In experiments on ZnSe (F-43m), the volume is 22.76 Å³/atom (diffraction). With rSCAN, we obtain for zinc-blende ZnSe in F-43m a volume of 22.6 Å³/atom.

Calculations on GaAlN2 in R-3m with HSE06@PBE yield a calculated band gap of 3.63 eV.

Experimentally, unstrained AlTi2N (MAX phase, P63/mmc) has a resistivity of 25 μΩ cm (300 K, residual resistivity ratio 8.5). Experimentally, unstrained AlTi2N (P63/mmc) has a resistivity of 25 μΩ cm (300 K, residual resistivity ratio 8.6). Calculations on AlTi2N MAX phase ((0001) in-plane biaxial strain of +2.4%) with PBEsol yield a resistivity from phonons at 300 K (in the basal plane) of 18.25 μΩ cm, a resistivity from phonons at 300 K (along c) of 25.41 μΩ cm, an electron-phonon coupling constant λ of 0.286 and an electrons' mean free path at 300 K of 7.836 nm.

With PBEsol, we obtain for WSi2C3 in I-4m2 a density of states within about 0.2 eV of the Fermi level of 0.542 states/eV per atom, a shear modulus (Hill average) of 87.42 GPa, a Young's modulus (Hill average) of 232.3 GPa, an elastic constant C11 of 377.6 GPa, an elastic constant C12 of 106.4 GPa and an elastic constant C13 of 173.9 GPa.

When RhY (Pm-3m) is measured, the formation enthalpy is -152.2 kJ/mol (powder, direct synthesis calorimetry at 1473 K). Calculations on B2 RhY in Pm-3m with PET-OMAD-S (machine-learned potential) yield an energy of formation of -0.82 eV/atom.

Calculations on IrPtNiAl3 in P4mm with r2SCAN (remark: without LO-TO splitting) yield a top optical phonon of 407 cm-1.

With PBE, we obtain for trigonal AlInP2 in P3m1 ((0001) in-plane biaxial strain of -4.5%) a hole mass (harmonic mean over directions) of 0.294 m_e, an energy relative to the unstrained cell of 49.46 meV/atom and a mean in-plane stress, positive in tension of -7.909 GPa.

Experimentally, SiC (P63mc) has a volume of 10.34 Å³/atom (diffraction). With MACE-MPA-0 (machine-learned potential), we obtain for 2H-SiC in P63mc a volume of 10.6 Å³/atom.

Calculations on rutile SnO2 in P42/mnm (-2% biaxial strain in the (001) plane) with PBEsol yield a lowest optical phonon at the zone centre (negative if imaginary) of 79.00 cm⁻¹.

With PBEsol, we obtain for D022 Al3Ta an elastic Debye temperature of 521.0 K.

With PET-MAD-S 1.6 (machine-learned potential), we obtain for tetragonal AlScP2 in P-4m2 a bulk modulus of 75 GPa.

In experiments on Ag (Fm-3m) at ambient pressure, the volume is 17.06 Å³/atom (diffraction). With MACE-MPA-0 (machine-learned potential), we obtain for face-centered cubic Ag (at 10 gigapascals) a volume of 16.5 Å³/atom.